DFT results

At the PBE level, GaIn<sub>5</sub>P<sub>2</sub>Sb<sub>4</sub> (Cm) (-2% (001) biaxial strain) shows a volume of 31.0 Å³/atom. At the PET-OMat-S (machine-learned potential) level, CNTaW (Pmm2) shows a volume of 10.8 Å³/atom. According to LDA, Na4IrO4 (I4/m) has a volume of 12.5 Å³/atom. At the SevenNet-l3i5+D3(BJ) (machine-learned potential) level, Cd2SSe (R3m) (-2% biaxial strain in the (0001) plane) shows a volume of 26.4 Å³/atom. According to PBE+D3, cubic AlAs has a volume of 23.5 Å³/atom. Experimentally, it has a volume of 22.67 Å³/atom (diffraction). At the MACE-MPA-0+D3(BJ) (machine-learned potential) level, Cu<sub>2</sub>O<sub>4</sub>Zn (I4<sub>1</sub>/amd) (-1% (100) biaxial strain) shows a volume of 11.1 Å³/atom. According to PBEsol, O<sub>9</sub>Pb<sub>3</sub>Ti<sub>2</sub>Zr (Pm) (+2% (010) biaxial strain) has a volume of 13.5 Å³/atom. According to r²SCAN, B2 MgAu (Pm-3m) has a volume of 17.4 Å³/atom. Measurements on it find a volume of 17.48 Å³/atom (diffraction). According to PBE, Fe6ZnSi (P2/m) (+1.6% uniaxial strain along [100]) has a volume of 11.9 Å³/atom. According to PET-OMat-S (machine-learned potential), Co<sub>7</sub>Ge<sub>6</sub>Ti<sub>4</sub> (Im-3m) (external pressure of 3 GPa) has a volume of 13.0 Å³/atom. According to r2SCAN+D3(BJ), Ga2AlBAs4 (P3m1) (-3% uniaxial strain along [1-100]) has a volume of 19.9 Å³/atom. At the MACE-MPA-0 (machine-learned potential) level, HfO<sub>4</sub>V (Pmn2<sub>1</sub>) shows a volume of 11.6 Å³/atom.